r²SCAN run on epsilon-SnAg3 (space group Pmmn) finished: volume per atom = 19 Å^3/atom [experiment: volume = 18.49 Å³/atom (diffraction)]
HSE06 run on ScGeO3 (space group P-31m) finished: volume per atom = 14 Å^3/atom